Computed values

At the HSE06 level, AlPb2TaO6 in I4/m (on the lattice of ScPb2TaO6) shows a computed smallest direct gap of 3.746 eV.
At the HSE06 level, strontium peroxide (SrO2) in No. 15 (+1.5% shear deformation between [010] and [001]) shows a computed smallest direct gap of 5.409 eV, an energy relative to the unstrained cell of 0.420 meV/atom and a shear stress of 0.548 GPa.
According to HSE06, CoSb2-type iridium pernitride (+1% [010] uniaxial strain, lateral dimensions fixed) has a computed smallest direct gap of 1.794 eV, a hole mass (harmonic mean over directions) of 0.377 m_e, an energy relative to the unstrained cell of 2.435 meV/atom and a uniaxial stress, positive in tension of 8.895 GPa.
According to HSE06, Ba2HfOS3 in No. 71 ((001) biaxial strain, ε = +0.5%) has a computed smallest direct gap of 2.639 eV, an energy relative to the unstrained cell of 0.651 meV/atom and a mean in-plane stress, positive in tension of 1.009 GPa.
At the HSE06 level, Cd2MgO5Zn2 in No. 119 ((001) biaxial strain, ε = -0.8%) shows a computed smallest direct gap of 1.913 eV and a median energy of the optical transitions of 8.591 eV.
At the DD-PBE0 level, C12H10Cl2HgN2O4 in No. 2 (under an applied pressure of 0.5 GPa) shows a computed smallest direct gap of 4.807 eV.
According to DD-r²SCANH, C22F14 in C2/m (at 2 GPa) has a computed smallest direct gap of 4.024 eV. When C22F14 (P21/c) is measured, the optical gap is 1.78 eV (film, spectroscopic ellipsometry).
At the vdW-DF-cx level, aluminium niobate (AlNbO4) in No. 18 ((100) biaxial strain, ε = -1%) shows a computed smallest direct gap of 2.420 eV.
At the r2SCAN level, BaCs2F2SrTe2 in No. 99 (under an applied pressure of 3 GPa) shows a computed smallest direct gap of 1.385 eV.
At the M11 level, ScGe2SbTe5 in P3m1 (-1% biaxial strain in the (0001) plane) shows a computed smallest direct gap of 3.801 eV.
At the HSE06@PBE level, InAl2As3 in Imm2 (+2% uniaxial strain along [001]) shows a computed smallest direct gap of 1.710 eV.
According to rev-vdW-DF2, MoSe6Te2W3 in No. 25 has a computed smallest direct gap of 0.829 eV.
At the PBEsol+D3 level, Se3Te2 in Cc shows a computed smallest direct gap of 0.782 eV. In experiments on Te0.4Se0.6 (alloy, P3121), the band gap is 1.25 eV (film, transmittance and reflectance).
At the HSE06 level, K4AuCuAsP in Cm (at 3 GPa) shows a computed smallest direct gap of 1.788 eV and a hole mass (harmonic mean over directions) of 1.912 m_e.
At the HSE06 level, Pb2Cd2SnSe5 in P-1 (at 3 GPa) shows a computed smallest direct gap of 1.343 eV.
At the optPBE-vdW level, C4H8I4Sn in No. 114 (under an applied pressure of 4.5 GPa) shows a computed smallest direct gap of 2.740 eV.
According to r2SCAN, roquesite (copper indium sulfide) (under an applied pressure of 6 GPa) has a computed smallest direct gap of 0.614 eV. Measurements on CuInS2 (I-42d) at ambient pressure find a band gap of 1.53 eV (bulk).
According to rVV10, C6H10F6N2Si in No. 13 (under an applied pressure of 2 GPa) has a computed smallest direct gap of 4.127 eV.
According to HSE06+D3, Ga7AlTeSe7 in P3m1 (+1% uniaxial strain along [1-100]) has a computed smallest direct gap of 1.474 eV, an energy relative to the unstrained cell of 0.055 meV/atom and a uniaxial stress, positive in tension of 0.856 GPa.
According to HSE12s, C7H3F2As in No. 11 (under an applied pressure of 2 GPa) has a computed smallest direct gap of 3.032 eV.
At the HSE06 level, Ba2LaO6Ta in No. 14 (+2.4% (010) biaxial strain, out-of-plane dimension fixed) shows a computed smallest direct gap of 5.048 eV and a mean in-plane stress, positive in tension of 6.509 GPa.
At the PBE0 level, Al5As5InSb in No. 156 (under an applied pressure of 4 GPa) shows a computed smallest direct gap of 1.997 eV and a median energy of the optical transitions of 5.659 eV.
At the TPSS level, potassium magnesium trifluoride (KMgF3) in No. 221 (lattice fixed to that of KCdF3) shows a computed smallest direct gap of 5.898 eV.
At the HSE06 level, SrTa4O11 in P6322 (+1% uniaxial strain along [1-100]) shows a computed smallest direct gap of 5.248 eV.
According to HSE12, Br2La2Sn in No. 166 ((0001) biaxial strain, ε = +1%) has a computed smallest direct gap of 1.110 eV.
According to r²SCAN+D3(BJ), P8Se11S in P1 has a computed smallest direct gap of 2.125 eV.
At the HSE06 level, Sc2O3 in P63/mmc shows a computed smallest direct gap of 4.899 eV, a shear modulus (Hill average) of 75.00 GPa, a Young's modulus (Hill average) of 197.2 GPa, an elastic constant C11 of 296.3 GPa, an elastic constant C12 of 181.0 GPa and an elastic constant C13 of 102.4 GPa. In the lab, Sc2O3 (Ia-3) shows a shear modulus of 90.52 GPa (sonic resonance) and a Young's modulus of 229 GPa (powder, sonic resonance). In the lab, Sc2O3 (cubic, Ia-3) shows a band gap of 6.0 eV.
According to mBJ, BaO6PdSe2 in No. 15 has a computed smallest direct gap of 2.534 eV.
At the HSE06 level, strontium yttrium niobate (Sr2YNbO6) in No. 14 (under an applied pressure of 8 GPa) shows a computed smallest direct gap of 5.063 eV. When Sr2YNbO6 (P21/c) at ambient pressure is measured, the band gap is 3.9 eV (powder, diffuse reflectance).
At the r²SCAN0 level, Ag4Cd2GeS8Sn in No. 6 (under an applied pressure of 4.5 GPa) shows a computed smallest direct gap of 2.654 eV.
At the r²SCAN0+SOC level, Ag3NaS2Se2Zr in No. 35 shows a computed smallest direct gap of 3.568 eV and a median energy of the optical transitions of 7.219 eV.
At the LDA level, CdCl2Mg in No. 194 shows a computed smallest direct gap of 0.938 eV.